BiTaO4 (Cmc21) by DFT-r2SCAN -> heat of formation -2.41 eV/atom
CsAg2F3 (Immm) by DFT-r2SCAN -> minimum optical phonon frequency ω_min at the Γ point (imaginary modes negative) 42.58 cm⁻¹
InGaTe3 (Cmc21, No. 36), +4.5% [100] uniaxial strain, lateral dimensions fixed by PET-MAD-S 1.6+D3(BJ) (machine-learned potential) -> strain energy per atom 12.54 meV atom⁻¹, uniaxial stress (tension positive) 2.628 GPa
AuGeAs2 (C2/m, No. 12), biaxially strained by +3% in the (100) plane, cell otherwise fixed by DFT-PBEsol -> D(E) averaged from about 0.2 eV below to about 0.2 eV above EF 0.315 states/eV per atom, Fermi velocity averaged over the Fermi surface 8.956 10⁵ m/s, strain energy per atom 18.73 meV atom⁻¹, mean biaxial stress (tension positive) 4.738 GPa
Mo3PtS7Te (P3m1) by rVV10 -> average volume per atom 19.8 Å³/atom
Mn3HgS3Te (Pmm2, No. 25) by optB86b-vdW (remark: not the ground state) -> D(E) averaged from about 0.2 eV below to about 0.2 eV above EF 0.283 states/eV per atom, spin polarisation near the Fermi level -37.62 %, largest local spin magnetic moment μ_spin 4.343 μB
nickel oxide (Fm-3m, No. 225) by PBEsol+DMFT (remark: not the ground state) -> largest lasting magnetic moment of any d shell in the paramagnetic regime 1.886 μB, largest unscreened (instantaneous) d-shell local moment 1.915 μB
zirconium carbosulfide MAX phase (P63/mmc, No. 194), -3% (10-10) biaxial strain by DFT (LDA) -> calculated bandgap energy 0.00 eV [experiment: unstrained Zr2CS (211 MAX phase, hexagonal, P63/mmc): band gap 0 eV (metallic, no gap)]